Task: estimate the PET-MAD-S 1.6+D3(BJ) (machine-learned potential) result for skippenite (Bi2Se2Te) in #166.
Answer: mean atomic volume 30.7 A^3/atom
Experiment gives it a volume of 29.43 Å³/atom (diffraction).

Q: What does PET-OMat-S (machine-learned potential) give for orthorhombic Y4Sb3Bi in #65 (remark: without LO-TO splitting)?
A: The highest-frequency Γ mode without LO–TO splitting is 170 cm-1.

Task: estimate the DFT-r2SCAN result for monoclinic palladium nickel germanide (PdNiGe2) in #11.
Answer: a-axis length 5.544 Å, lattice constant b 3.517 Å, c-axis lattice parameter 6.051 Å, density 8.737 g/cm^3, average distance from each atom to its closest neighbor 2.393 Å and β (conventional cell) 90.22 °

Task: estimate the rev-vdW-DF2 result for As4S3 in R-3m.
Answer: mean atomic volume 21.2 A^3/atom
As measured, As4S3 (Pnma) has a volume of 26.28 Å³/atom (diffraction).

Task: estimate the TASK result for hexagonal tantalum selenide (TaSe2) in #187 (+1.5% biaxial strain parallel to (0001)).
Answer: average DOS within approximately ±0.4 eV of the Fermi level 0.616 states/eV per atom

Task: estimate the DFT-HSE06 result for trigonal tin lead silicide (Sn5Pb4Si3) in #156 (-1.5% biaxial strain parallel to (11-20)).
Answer: calculated energy gap 0.00 eV

Q: What does rSCAN give for monoclinic hafnium molybdenum sulfide (HfMo2S8) in #12?
A: The average DOS within approximately ±0.4 eV of the Fermi level is 0.184 states/eV per atom.

Q: What does OFR2 give for BaRuO4 in I41/amd?
A: The maximum atom-resolved spin moment is 1.012 μB.